rhombohedral Al4C3, (0001)-plane biaxial strain: +1.5% by DFT (PBE) => atomic volume 12.0 Å³ per atom; vs observed: unstrained Al4C3 (R-3m): volume 11.42 Å³/atom (diffraction)
FeCoNi2B2 in Fmm2, +2.4% uniaxial deformation along [010] by SevenNet-l3i5 (machine-learned potential) => atomic volume 8.9 Å³ per atom
Ta2Ga in P63/mmc by MACE-MPA-0 (machine-learned potential) => atomic volume 17.0 Å³ per atom
Hg4Se3Te in P3m1 by DFT-LDA => atomic volume 29.6 Å³ per atom
SrZrO2Te in P4/mmm by MACE-MPA-0 (machine-learned potential) => atomic volume 21.5 Å³ per atom
Na3Ba3BiP2 in P-6 by PET-MAD-S 1.6+D3(BJ) (machine-learned potential) => atomic volume 30.6 Å³ per atom
RbCuTaN2 in P-4m2 by vdW-DF-cx => atomic volume 17.7 Å³ per atom
defect chalcopyrite ZnGa2S4 in I-4 by PET-OMAD-S (machine-learned potential) => atomic volume 20.4 Å³ per atom
SbBN2 in Cm, at 12 GPa by rev-vdW-DF2 => atomic volume 10.4 Å³ per atom
TiZnGa2 in P4/mmm by PET-OMat-S (machine-learned potential) => atomic volume 15.4 Å³ per atom
Sr2TiIrO6 in P4/mbm by MACE-MPA-0 (machine-learned potential) => atomic volume 12.5 Å³ per atom
rock salt PbTe by DFT (r2SCAN) => atomic volume 34.9 Å³ per atom; vs observed: volume 33.36 Å³/atom (120 K, diffraction)
dolomite-type SrB2SnO6, (0001)-plane biaxial strain: +3% by DFT (PBE) => atomic volume 12.7 Å³ per atom; vs observed: unstrained SrB2SnO6 (R-3): volume 11.82 Å³/atom (diffraction)
La2GeMoN4 in P-6m2 by DFT (PBE) => atomic volume 14.6 Å³ per atom
Pb2ZrNbO6 in Fm-3m by PET-MAD-S 1.6 (machine-learned potential) => atomic volume 13.8 Å³ per atom
WZrSe4 in P3m1 by rev-vdW-DF2 => atomic volume 22.8 Å³ per atom
In in Pm-3m by PW91 => atomic volume 29.7 Å³ per atom; vs observed: In (I4/mmm): volume 26.02 Å³/atom (diffraction)
Sr3Hg in Fm-3m by PET-OMAD-S (machine-learned potential) => atomic volume 37.3 Å³ per atom
HfZrO4 in P21, (001)-plane biaxial strain: +1.2% by PET-OMAD-S (machine-learned potential) => atomic volume 11.2 Å³ per atom
bcc Sn in Im-3m by PET-MAD-S 1.6 (machine-learned potential) => atomic volume 26.6 Å³ per atom; vs observed: Sn (I41/amd): volume 27.05 Å³/atom (diffraction)
hexagonal diamond Si in P63/mmc, -0.5% uniaxial strain along [1-100] by PET-OMat-S (machine-learned potential) => atomic volume 20.4 Å³ per atom; vs observed: unstrained Si (Fd-3m): volume 20.02 Å³/atom (298 K, diffraction)
ZrNF in F-43m by DFT (PBEsol) (remark: doubtful) => atomic volume 11.4 Å³ per atom
TiSiO4 in F-43m, pressurized to 1.5 GPa by MACE-MPA-0 (machine-learned potential) => atomic volume 20.6 Å³ per atom
NbWO5 in I4mm, pressurized to 1.5 GPa by PET-OMat-S (machine-learned potential) => atomic volume 19.0 Å³ per atom